Compound	Space group	Method	Result	measured
tetragonal intermetallic Y$_5$Ag$_4$Zn	P4/mmm, No. 123	r²SCAN	CIELAB lightness L* 73; CIE 1976 a* coordinate 2; color parameter b* 10; chroma (C*$_{ab}$) 10	-
RuPdGaAl	Pmmm	r²SCAN	elastic constant C$_{44}$ 87.3 GPa; elastic constant C$_{55}$ 101 GPa; elastic constant C$_{66}$ 110 GPa	-
trigonal indium chromium molybdenum oxide (InCrMo$_2$O$_8$)	P$\bar{3}$m1, No. 164	r2SCAN+U	first-order pressure coefficient of the electronic gap -181 meV/GPa; calculated band gap volume deformation potential 6.30 eV; calculated rate of change of the minimum vertical gap with the natural logarithm of volume 5.97 eV; logarithmic volume derivative of the magnetic moment 0.05; B 34.8 GPa	-
MgAg9Ga2	P4/mmm	r²SCAN	Im ε$_{inter}$ at ħω = 0.5 eV 100; Im ε$_{inter}$ at ħω = 0.75 eV 51; Im ε$_{inter}$ at ħω = 1 eV 26; Im ε$_{inter}$ at ħω = 1.25 eV 17; Im ε$_{inter}$ at ħω = 1.5 eV 11; Im ε$_{inter}$ at ħω = 2 eV 3.1	-
orthorhombic intermetallic RbPt$_3$	Pmmn, No. 59	r²SCAN	DOS at the Fermi level 0.57 per eV per atom	-
monoclinic sodium silver nickel oxide (Na$_2$AgNiO$_4$)	P2/m, No. 10	r2SCAN+U	m$_h$* along c 0.86 m_0; hole effective mass along b 2.2 m_0; effective mass of holes normal to the (100) plane 13 m_0	-
tetragonal intermetallic MnRh$_3$Al$_2$	P4/mmm, No. 123	r²SCAN	mean net atomic charge of Mn from Bader analysis 0.82 e; mean net atomic charge of Rh from Bader analysis -1.65 e; mean net atomic charge of Al from Bader analysis 2.06 e	-
monoclinic lanthanum magnesium pentaborate	P2$_1$/c, No. 14	r²SCAN	formation energy relative to the convex hull 0.0 meV per atom; cohesive energy (E$_{coh}$) 6.74 eV atom⁻¹; density ρ 3.94 g/cc	-
PrMgGa	P-62m	r²SCAN	cell volume per atom 25 A^3/atom	volume 24.39 Å³/atom (diffraction)
cubic Ni3AgN	Pm-3m	r²SCAN	nickel site moment 0.37 μ_B; nitrogen site moment 0.12 μ_B	-
monoclinic intermetallic U$_3$Pt$_4$Ga$_2$	C2/m, No. 12	r²SCAN	product of resistivity and electron mean free path along the least favourable axis 56.6 ×10⁻¹⁶ Ω m²	-
monoclinic potassium sodium lead oxide (KNa$_7$Pb$_2$O$_7$)	P2$_1$/c, No. 14	r²SCAN	enthalpy of formation -1.4 eV atom⁻¹	-
triclinic magnesium chromium fluoride (MgCr$_2$F$_{12}$)	P$\bar{1}$, No. 2	r2SCAN+U+rVV10	unsigned quadrupole coupling constant (QCC) of Cr 37.5 MHz; position of the highest-frequency peak in the chromium NQR spectrum 20.1 MHz	-
Cu5SnAs	P4/mmm	r²SCAN	Cu 3d orbital occupancy per atom 9.7; Cu 3d-band center vs. E$_F$ (occupied states) -3.33 eV; Sn 5s orbital occupancy per atom 1.5; Sn 5s-band center vs. E$_F$ (occupied states) -8.27 eV; Sn 5p orbital occupancy per atom 3.5; Sn 5p-band center vs. E$_F$ (occupied states) -3.91 eV	-
Y6GeSb2Se3	C2/m	r2SCAN+rVV10	volume-normalized absorption cross section of a small nanosphere in water (400–700 nm) 13 μm²/μm³; volume-normalized absorption cross section of a small nanosphere in water (700–1350 nm) 13 μm²/μm³	-
tetragonal intermetallic Y$_3$Rh$_2$In	P4/mmm, No. 123	r²SCAN	elastic shear modulus 30.8 GPa; elastic modulus 82.7 GPa; Poisson coefficient 0.34; density ρ 7.32 g/cc; B 88.0 GPa; A$_U$ 0.57	-